Simulation summary

[r²SCAN] Ag10PtAu in Fmmm, -1.5% biaxial strain in the (100) plane (remark: without LO-TO splitting): top zone-centre optical mode = 171 cm-1
[rVV10] WVS2Se2 in No. 156: lowest zone-center optical phonon frequency (negative if imaginary) = 24.33 cm-1
[SevenNet-0 (machine-learned potential)] Sc6SiGeC2 in No. 225, -1.6% biaxial strain in the (001) plane: lowest zone-center optical phonon frequency (negative if imaginary) = -94.21 cm-1
[PBE0-1/3] BiSb3Te6 in Pm: computed electronic band gap = 1.25 eV [measured: BiSb3Te6 (alloy, R-3m): band gap = 0.17 eV (FTIR absorption edge)]
[vdW-DF2] Sn3H12GaN in R3m: harmonic mean of the directional hole effective masses = 1.654 m_0
[r²SCAN] Li3Lu2ScPt3Si3 in No. 44: lowest zone-center optical phonon frequency (negative if imaginary) = 62.79 cm-1
[r²SCAN] LaYSiSe in No. 160, on the lattice of LaYGeSe: computed electronic band gap = 0.00 eV
[HSE] Mg2Cd4S5Se in No. 25: computed electronic band gap = 1.46 eV
[r2SCAN+SOC] TaW4 in No. 166, +1% biaxial strain in the (11-20) plane: mean density of states in a window of roughly ±0.2 eV centred on E_F = 0.353 states/eV per atom, E_strained − E_unstrained = 4.587 meV/atom, direction-averaged in-plane stress σ_ip (positive for tension) = 4.633 GPa
[r²SCAN] K2CaCdP2 in No. 115: ΔH_f = -0.76 eV/atom
[SevenNet-0 (machine-learned potential)] MoN (molybdenum mononitride) in No. 194, -2.4% biaxial strain in the (11-20) plane: E_strained − E_unstrained = 19.33 meV/atom, direction-averaged in-plane stress σ_ip (positive for tension) = -12.46 GPa
[GGA-PBEsol] Pt4SiGe in No. 74: lowest zone-center optical phonon frequency (negative if imaginary) = -52.39 cm-1